Relaxed structures from a DFT study of InGaZnO4 (R3m) with Sb on 25% of the Zn sites (3.1×10²¹ cm⁻³); crystal with Ga and Zn in separate layers, periodic array of neutral dopants, at the undoped r2SCAN lattice

They can include metastable forms, forms that only their symmetry keeps from distorting, and reference structures, such as a clean host or a free molecule. Many lattices were held, and may come from another functional.

A doped cell (Ga4In4Zn3SbO16), relaxed in r2SCAN on the undoped crystal's lattice:
{"group": "R3m", "cell": {"a": 6.621, "c": 25.765}, "sites": [["Ga", "3a", 0, 0, 0.57], ["Ga", "9b", 0.1692, 0.3384, 0.9001], ["In", "3a", 0, 0, 0.7814], ["In", "9b", 0.1689, 0.3379, 0.122], ["O", "3a", 0, 0, 0.0865], ["O", "3a", 0, 0, 0.4948], ["O", "3a", 0, 0, 0.6465], ["O", "3a", 0, 0, 0.9108], ["O", "9b", 0.0058, 0.5029, 0.0776], ["O", "9b", 0.013, 0.5065, 0.4937], ["O", "9b", 0.1674, 0.3348, 0.2352], ["O", "9b", 0.1786, 0.3572, 0.977], ["Sb", "3a", 0, 0, 0.0011], ["Zn", "9b", 0.1683, 0.3366, 0.336]]}

A doped cell (4 Ga, 4 In, 16 O, 1 Sb and 3 Zn atoms), relaxed in r2SCAN on the undoped crystal's lattice:
28
Lattice="-3.3106 5.7342 0 6.6213 0 0 0 -3.8228 -8.5883" pbc="T T T"
Zn 1.731 -0.917 -8.586
O 3.374 -2.054 -8.109
O 0.044 -1.889 -8.056
O 1.568 1.074 -8.11
O 4.258 0.543 -7.775
O 1.734 -0.914 -6.235
O -0.129 1.832 -6.235
Ga 0.05 -1.886 -6.08
Ga 3.319 -1.962 -6.021
O 4.982 -1.075 -5.95
Ga -1.824 0.854 -5.993
Ga 1.62 0.983 -6.02
O 3.218 1.981 -5.951
O 0.137 -1.836 -4.134
O -1.615 0.976 -4.108
O 1.633 0.974 -4.096
O 0.007 3.789 -4.096
In 5.059 -0.961 -3.136
In 3.355 1.99 -3.135
In 1.72 -0.921 -3.039
In 0.034 1.928 -2.952
O 3.483 0.096 -2.057
O 0.055 0.005 -1.976
O -1.621 2.908 -1.976
O 1.737 2.911 -1.97
Sb -0.238 5.592 -0.059
Zn -0.024 0.046 -0.044
Zn -1.625 2.819 -0.044
